Crystal, Symmetry, Case, Method, Average volume per atom [Å^3/atom], experimental value
C₁₆H₂₄Cl₂N₂O₄, "P-1, No. 2", -, rVV10, 8.5, "volume 8.71 Å³/atom (100 K, diffraction)"
Ga₆NPAs₄, "Pm, No. 6", -, GFN1-xTB (tight binding), 21.6, -
CdSnS₂, "Amm2, No. 38", -, rev-vdW-DF2, 23.7, -
TaNbIr6, P-6m2, +4.5% biaxial strain in the (0001) plane, r2SCAN, 15.8, -
B2 CoFe, -, under uniaxial strain of -0.8% in the [001] direction, EAM (force field), 11.4, unstrained CoFe (Pm-3m): volume 11.66 Å³/atom (diffraction)
Hg2SSe, R3m, R3m order with 12% unlike pairs, PBEsol, 27.2, -
MgCdCu₃Ga, "P6₃mc, No. 186", -, HSE12, 15.0, -
ZrTiSi4, P-1, -, PET-OMAD-S (machine-learned potential), 15.2, -
FeNb2O6, P42/mnm, -, CHGNet 0.3.0 (machine-learned potential), 12.1, FeNb2O6 (Pbcn): volume 11.43 Å³/atom (diffraction)
CrAlF₆, "Fm-3m, No. 225", -, r2SCAN, 12.7, -
Rb₂AgLaCl₆, "Fm-3m, No. 225", -, r2SCAN, 32.4, -
ordered Zr₀.₅Ti₀.₅S₂, "P2/m, No. 10", biaxially strained by +3% in the (100) plane, LDA, 20.0, -
VHfTaS₆, "R-3, No. 148", "R-3 configuration, 0% heteroatomic pairs", rev-vdW-DF2, 19.5, -
CuInSn, "P4mm, No. 99", -, optB88-vdW, 21.8, -
CrV2CN2, Fmmm, +0.5% biaxial strain in the (001) plane, PBEsol, 8.6, -
L12 Pd3Sn, Pm-3m, +1.5% biaxial strain in the (111) plane, PBEsol, 16.0, unstrained Pd3Sn (Pm-3m): volume 15.61 Å³/atom (diffraction)